| Formula | Space group | Case | Method | Result | experiment |
|---|---|---|---|---|---|
| FrMn2As2 | I4/mmm | - | r2SCAN | ρ 5.83 g/cc; decomposition energy (negative if stable) -44 meV/atom; density of states at the Fermi level 0.73 per eV per atom | - |
| LiPbF3 | R-3 | - | HSE06 | calculated smallest direct band-gap energy E_g,dir 5.37 eV | - |
| Zn₂AuGaO₄ | R3m | - | r2SCAN | magnetic moment 0.0 Bohr magnetons per atom | - |
| K2TlSb | Fm-3m | - | r2SCAN+rVV10 | heat of formation -0.4 eV per atom | - |
| Lu₆MnGe₂ | P6̄2m | - | r2SCAN | heat of formation -0.5 eV per atom | - |
| RbAg₂SbS₄ | I4̄2m | - | r2SCAN | calculated energy band gap 0.8 eV | - |
| LiPF₆ | R3̄ | - | r2SCAN | calculated energy band gap 9.2 eV | - |
| SiAs₂S₅ | C2 | start: r²SCAN | G0W0 from r2SCAN | smallest direct energy gap from single-shot GW with r²SCAN orbitals and eigenvalues 4.20 eV; energy of the minimum direct gap above E_g in r²SCAN-based G₀W₀ 0.21 eV | - |
| ScSBr | Pmmn | - | PBE | heat of formation -1.9 eV per atom | - |
| CaCo₂O₄ | I4₁/a | - | r2SCAN+U | calculated energy band gap 1.7 eV | - |
| CoAsP₂ | Imm2 | - | r2SCAN+rVV10 | volume per atom 15 Å3/atom | - |
| NbMnGe | P-62m | - | r2SCAN | heat of formation -0.4 eV per atom | - |
| BaLa3Cu4O12 | Im-3 | - | r2SCAN | volume per atom 12 Å3/atom | - |
| HfW₃O₈ | Pm | no spin | r2SCAN | ρ 10.44 g/cc; E_coh per atom 6.89 eV per atom | - |
| Sr2NbHO3 | Immm | - | r2SCAN | largest site-resolved magnetic moment 0.53 Bohr magnetons; volume magnetization μ_0M 0.00 T; energy of the lowest non-ferromagnetic order relative to the ferromagnetic state -186 meV per magnetic atom | - |
| Mg₂NiCu | Fm3̄m | - | PBE | bulk modulus B 80 GPa | - |
| Mg2ZnAs2 | P3m1 | - | r2SCAN | ρ 4.38 g/cc; decomposition energy (negative if stable) 9 meV/atom; E_coh per atom 2.73 eV per atom | - |
| Tl2AuSbSe3 | P213 | - | r2SCAN+rVV10 | calculated smallest direct band-gap energy E_g,dir 0.89 eV | - |
| MnFeGaS₄ | I4̄ | - | HSE06 | calculated energy band gap 1.9 eV | - |
| WMn | Pm3̄m | - | r2SCAN | largest site-resolved magnetic moment 2.24 Bohr magnetons; volume magnetization μ_0M 0.56 T; magnitude of the spin polarization at the Fermi level 63 %; energy of the lowest non-ferromagnetic order relative to the ferromagnetic state 19 meV per magnetic atom | - |
| TmBO3 | Ama2 | - | r2SCAN | volume per atom 11 Å3/atom | TmBO3 (P63/mcm): volume = 10.88 Å³/atom (diffraction) |
| Rb₅Br₇ | P2/m | - | r2SCAN | magnetic moment 0.0 Bohr magnetons per atom | - |
| RbAg₅Se₃ | P4/nbm | - | r2SCAN+rVV10 | magnetic moment 0.0 Bohr magnetons per atom | - |
| La₂I₃ | C2/m | - | HSE06 | calculated energy band gap 0.5 eV | - |